1. Sc2AuIn [P4/mmm], at 1 GPa: PET-OMat-S (machine-learned potential) volume 21.1 A^3/atom
2. GaSBr [Pmn21]: optB88-vdW volume 26.0 A^3/atom
3. hexagonal PdSrSb [P-6m2, hexagonal], +1% uniaxial strain parallel to [1-100]: PET-OMAD-S (machine-learned potential) volume 26.2 A^3/atom
4. TaTiVN3 [P3]: PBEsol volume 10.1 A^3/atom
5. tetragonal Cu2AgSbTe4 [I-42m, tetragonal], +0.75% (110) biaxial strain: PBEsol volume 28.9 A^3/atom
6. tetragonal AlCuLaSi2 [I4mm, tetragonal]: BLYP volume 19.9 A^3/atom
7. orthorhombic RhTi [Cmcm, orthorhombic]: r2SCAN+SOC volume 14.7 A^3/atom [experimental value: RhTi (P4/mmm): volume 14.60 Å³/atom (diffraction)]
8. B2 InRh: LDA volume 15.8 A^3/atom [experimental value: volume 16.32 Å³/atom (diffraction)]
9. orthorhombic NaKCs2OI2 [Immm, orthorhombic]: LDA volume 34.5 A^3/atom
10. rhombohedral ScYSe2 [R3m, rhombohedral]: r²SCAN volume 22.3 A^3/atom
11. ZrIrAuAl [F-43m]: mBEEF volume 16.6 A^3/atom
12. tetragonal ordered MgS0.5Se0.5 [P-4m2, tetragonal], -1.2% uniaxial strain parallel to [001]: PBEsol volume 24.2 A^3/atom
13. rhombohedral AlMg3ScO6 [R3m, rhombohedral]: LDA volume 10.9 A^3/atom
14. half-Heusler SnRhNb, +0.75% uniaxial strain parallel to [111]: PET-MAD-S 1.6 (machine-learned potential) volume 19.6 A^3/atom [experimental value: unstrained SnRhNb (F-43m): volume 19.21 Å³/atom (diffraction)]
15. rhombohedral graphite (C) [R-3m, rhombohedral], -2% uniaxial strain parallel to [11-20]: SCAN+rVV10 volume 8.5 A^3/atom [experimental value: unstrained C (R-3m): volume 8.74 Å³/atom (diffraction)]
16. tetragonal ordered BaMg2PSb0.5As0.5 [I4mm, tetragonal]: SevenNet-l3i5 (machine-learned potential) volume 31.0 A^3/atom
17. tetragonal AgRuMo [I4mm, tetragonal]: OFR2 volume 15.5 A^3/atom
18. monoclinic Zn2SnK2Te4 [C2/m, monoclinic]: PBEsol+U volume 31.7 A^3/atom
19. cubic AlCuPdIr [F-43m, cubic], -0.5% uniaxial strain parallel to [110]: r²SCAN volume 13.3 A^3/atom
20. orthorhombic GeSSe [I2_12_12_1, orthorhombic]: PET-MAD-S 1.6 (machine-learned potential) volume 26.2 A^3/atom
21. Sc3N2 [P-3m1], +0.5% biaxial strain in the (0001) plane: PET-OMat-S (machine-learned potential) volume 14.4 A^3/atom
22. orthorhombic TiCs2Se3 [Cmcm, orthorhombic], +2% (010) biaxial strain: r²SCAN volume 36.3 A^3/atom
23. orthorhombic PbGeO4 [Pnc2, orthorhombic]: PBEsol volume 11.5 A^3/atom
24. Si5CGe4 [I-4m2], at 12 GPa: LDA volume 16.4 A^3/atom